TaAs [No. 109] / DFT-PBE / a-axis length 3.465 Å / c-axis lattice parameter 11.75 Å / mass density 12.05 g/cc / nearest-neighbor distance averaged over all atoms 2.624 Å [experimental value: a = 3.437, c = 11.656 Å (body-centred tetragonal, earlier structural studies)]
ordered In₀.₇₅Ga₀.₂₅N [No. 186] / vdW-DF-cx (remark: doubtful: it includes the strain energy of another functional's geometry) / ΔE relative to Pm -16.51 meV/atom
BeCdNCl [P3m1], at 10 GPa / HSE06@PBE / calculated smallest valence-to-conduction band gap at the same k-point 1.635 eV
InAlV₂O₈ [No. 164] / PBE+U / formation energy from the elements -2.42 eV/atom
Ni₃Pt [No. 187] / MACE-MPA-0 (machine-learned potential) / mean atomic volume 12.5 Å3/atom
ordered Hf₀.₇₅Zr₀.₂₅Se₂, nanosheet, +2.25% biaxial strain in its plane / DFT-PBE / ionisation energy 5.79 eV
InAu₂Sb₂ [No. 139] / DFT-PBE / mean atomic volume 26.7 Å3/atom
4H-SiC, started as P63mc (form 2) / DFT-HSE06 / calculated band-gap energy 3.19 eV [experimental value: band gap 3.26 eV (4H, 300 K)]
wurtzite AlN [No. 186] / BLYP / lowest optical-branch frequency at the BZ center (negative for an imaginary mode) 244.4 cm⁻¹
NaCoF4 [Cmmm], -1.5% biaxial strain in the (001) plane / LDA+U / net magnetization 0.67 Bohr magnetons per atom
Nb₂B [No. 164] / PET-OMat-S (machine-learned potential) / mean atomic volume 14.8 Å3/atom
NaLiTaNbO₆ [No. 146] / SevenNet-0 (machine-learned potential) (remark: without LO-TO splitting) / highest-frequency Γ mode without LO–TO splitting 887 cm⁻¹
Cd2ZnS2Se [I-4m2], +1% biaxial strain in the (001) plane / Stillinger-Weber (force field) (remark: without LO-TO splitting) / highest-frequency Γ mode without LO–TO splitting 427 cm⁻¹
Nb₅P₆ [No. 193] / SevenNet-l3i5 (machine-learned potential) / formation energy from the elements -0.73 eV/atom
rhombohedral Al₄C₃ [No. 166], +0.8% biaxial strain in the (0001) plane / DFT-PBE / hole effective mass (harmonic mean over directions) 0.711 m0 / E(ε) − E(0) 1.892 meV/atom / avg. in-plane stress (+ = tension) 3.235 GPa
Co₃Au [No. 221], +4.5% uniaxial strain along [111] / EAM (force field) / mean atomic volume 12.9 Å3/atom
YErV₂O₈ [No. 82], +3% biaxial strain in the (001) plane / TPSS / maximum local spin moment 2.824 μ_B
ZnCd3Te4 [P-43m] / DFT-PBE / mean atomic volume 34.1 Å3/atom
W₂GeSiO₈ [No. 82] / r²SCAN+rVV10 / average DOS within approximately ±0.4 eV of the Fermi level 0.395 states/eV per atom
Sc₂PtLi [No. 225] / DFT-PBE / lowest optical-branch frequency at the BZ center (negative for an imaginary mode) 133.6 cm⁻¹
AuInB₂C₂ [No. 164], at 3 GPa / revTPSS / calculated band-gap energy 0.00 eV
CdHgSe2 [P-4m2] / PBE0 / calculated band-gap energy 1.20 eV
HfSi₂C₃ [No. 156] / DFT-PBEsol / formation energy from the elements 0.20 eV/atom
Ru [Fm-3m] / DFT-PBE / average DOS within approximately ±0.2 eV of the Fermi level 1.052 states/eV per atom / Fermi velocity averaged over the Fermi surface 6.952 10⁵ m/s
CdAl2CSi [P3m1], at 3 GPa / DFT-PBE / mean atomic volume 17.0 Å3/atom
SrHfP₆ [No. 8], on the lattice of SrHfAs6 / DFT-PBE / average DOS within approximately ±0.2 eV of the Fermi level 0.328 states/eV per atom
MgHgZn2O4 [P3m1] / DFT-PBEsol / lowest optical-branch frequency at the BZ center (negative for an imaginary mode) -36.90 cm⁻¹
Mn₄N [No. 221] / PBE+D2 (remark: doubtful) / average DOS within approximately ±0.2 eV of the Fermi level 0.986 states/eV per atom / spin polarization ratio near the Fermi energy 58.03 % / maximum local spin moment 2.660 μ_B [experimental value: ordered moment 4 μB (for Mn, corner site, approximate)]
Y₂Sc₄InN₇ [No. 8], -0.75% uniaxial strain along [100] / PET-OMAD-S (machine-learned potential) / mean atomic volume 12.2 Å3/atom
Ga₂AlB₃N₆ [No. 38] / DFT (LDA) / average electron effective mass 0.71 m0
ordered Ga₀.₅Al₀.₅P [No. 31] / DFT-PBEsol / mean atomic volume 20.3 Å3/atom
Sn₂S₂TeSe [No. 156] / optB88-vdW / average DOS within approximately ±0.4 eV of the Fermi level 0.283 states/eV per atom